DFT (PBEsol) gives intermetallic MnCoPd2 in Pmmm, orthorhombic ((100) in-plane biaxial strain of +2.4%, no out-of-plane cell relaxation) a calculated E_g of 0.0 eV.
DFT (PBEsol) gives ordered In0.25Al0.75As in Cm, monoclinic (+1% [001] uniaxial strain) a calculated E_g of 1.1 eV.
rVV10 gives MoWTe4 in C2/m (-0.5% uniaxial strain along [010]) a calculated E_g of 0.8 eV.
Measurements on unstrained Sb2SeTe2 (alloy, R-3m) find a band gap of 0.42 eV (98 K, FTIR). PBE+D4 gives Sb2SeTe2 in R3m (-0.8% biaxial strain in the (0001) plane) a calculated E_g of 0.2 eV.
DFT (PBE) gives Cs2TlBiBr6 in Fm-3m (+1.5% biaxial strain in the (001) plane, other dimensions held) a calculated E_g of 1.8 eV.
PBE+D3(BJ) predicts that a two-dimensional (2D) nanosheet of ordered Sb2Se1.5Te1.5 (biaxially strained in plane by +4.5%) has a calculated E_g of 0.5 eV.
HSEsol predicts that AgSb2AlSe5 in P3m1, trigonal has a calculated E_g of 0.0 eV.
HSEsol gives the magnesium lead oxide MgPb3O4 in I4mm, tetragonal a calculated E_g of 3.0 eV.